DFT (LDA) predicts that AgCu2Sn4 [R-3m] has an average DOS within approximately ±0.2 eV of the Fermi level of 0.387 states/eV per atom. DFT (r2SCAN) gives Sn2Pb3Si3 [Amm2] (under biaxial strain of +1.5% in the (001) plane, other dimensions fixed) a ⟨dNN⟩ of 2.708 Å, a shortest bond length from Pb to its first coordination sphere of 2.679 Å and a maximum first-shell Pb–neighbour separation r_max of 2.926 Å. HLE17 predicts that LaZn3Al [I4mm] (-0.8% uniaxial strain along [110]) has a computed VBM–CBM gap of 0.00 eV. PET-OMat-S (machine-learned potential) predicts that V3Mo2 [R-3m] (+3% [11-20] uniaxial strain) has a cell volume per atom of 14.4 Å³ per atom. DFT (LDA) predicts that WMoGeSi3 [P4mm] (ε_biax = +2.25% in the (001) plane) has an average DOS within approximately ±0.2 eV of the Fermi level of 0.113 states/eV per atom. LDA+U predicts that KGdTe4 [P4/nbm] has a cell volume per atom of 31.8 Å³ per atom. Experimentally, it has a volume of 33.85 Å³/atom (diffraction). hybrid DFT (HSE06) predicts that InGa2Al2P5 [Imm2] has a computed VBM–CBM gap of 2.20 eV. DFT (r2SCAN) gives BaAu2HfS4 [I222] a computed VBM–CBM gap of 1.52 eV. DFT (r2SCAN) gives Ge6Se5Te [C2/m] a cell volume per atom of 23.7 Å³ per atom. DFT (r2SCAN) gives Ga7N5P2 [I-4m2] (+1% [001] uniaxial strain) an average transverse strain of -0.324 %. DFT (r2SCAN) predicts that Nb4P5 [I4/m] (ε_biax = -1% in the (001) plane) has a cell volume per atom of 16.8 Å³ per atom. hybrid DFT (HSE06) predicts that Nb4AlGeC2 [P-6m2] has a lowest q = 0 optical phonon frequency ν_opt (minus sign if imaginary) of 95.09 cm^-1. hybrid DFT (HSE06) gives Ga4Al2N3AsP2 [R3] (ε_biax = +2.4% in the (0001) plane) an average DOS within approximately ±0.4 eV of the Fermi level of 0.043 states/eV per atom. hybrid DFT (HSE06) predicts that Co2Ag2CuIr [C2/m] has a computed VBM–CBM gap of 0.00 eV. DFT (PBEsol) predicts that KZr2PbO6 [C2/c] has an enthalpy of formation of -2.50 eV atom⁻¹. DFT (PBEsol) gives Hf2TiNiSi4 [Pmm2] an average DOS within approximately ±0.2 eV of the Fermi level of 0.481 states/eV per atom. r2SCAN+D3(BJ)-ATM predicts that Nb2MoGe2 [P4/mbm] has an average DOS within approximately ±0.2 eV of the Fermi level of 0.577 states/eV per atom. PET-OMat-S (machine-learned potential) gives TaNi4Al5 [P4/mmm] a cell volume per atom of 12.9 Å³ per atom. hybrid DFT (HSE06) predicts that InLu5N6 [C2/m] (on the lattice of LaLu5N6) has a computed VBM–CBM gap of 1.86 eV. rev-vdW-DF2 gives C5H13N3O3 [P-1] (remark: doubtful) a conduction-band effective mass of 6.26 mₑ. mBEEF predicts that MnCo2PtNi4 [P4/mmm] has a magnetization M of 1.31 μB/atom. OFR2 predicts that InGa3N3Sb [Cm] (remark: doubtful: it includes the strain energy of another functional's geometry) has an enthalpy of formation of -0.19 eV atom⁻¹. DFT (r2SCAN) gives In2AsPS6 [Pmmn] a configurational energy (Imm2 ordering taken as zero) of -0.588 meV atom⁻¹. rev-vdW-DF2 gives Bi2In2Sb2S9 [C2/m] (remark: doubtful) a hole effective mass (harmonic mean over directions) of 0.646 mₑ. optB88-vdW predicts that V2Ir3Zn [P4/mmm] has an average DOS within approximately ±0.2 eV of the Fermi level of 0.911 states/eV per atom. DFT (PBEsol) predicts that TiV2CrC4 [R3m] has a cell volume per atom of 8.8 Å³ per atom. DFT (LDA) predicts that MgCd5SeTe5 [P3m1] has a computed VBM–CBM gap of 0.76 eV. DFT (LDA) gives MnFeGe [Pmmn] (ε_biax = +1.6% in the (001) plane) a strain energy of 5.893 meV atom⁻¹ and a mean biaxial stress (tension positive) of 4.758 GPa. PET-MAD-S 1.6 (machine-learned potential) gives Cd3PbSe4 [Pm-3m] a modulus of rigidity (Hill average) of 29.68 GPa, a Hill Young's modulus EH of 76.18 GPa, a second-order elastic constant C11 of 111.6 GPa, a second-order elastic constant C12 of 32.10 GPa, a second-order elastic constant C44 of 24.38 GPa and a ν_VRH of 0.283. PET-MAD-S 1.6 (machine-learned potential) gives Nb2MoSiGe5 [C2] a compression modulus of 148 GPa. rev-vdW-DF2 gives ZrPt2Se6 [C2/m] (-1.2% biaxial strain in the (001) plane) (remark: doubtful: the gap is so narrow that the bands may be inverted) a hole effective mass (harmonic mean over directions) of 0.477 mₑ. DFT (LDA) gives KSnAs [P63mc] a computed min. direct gap of 0.458 eV.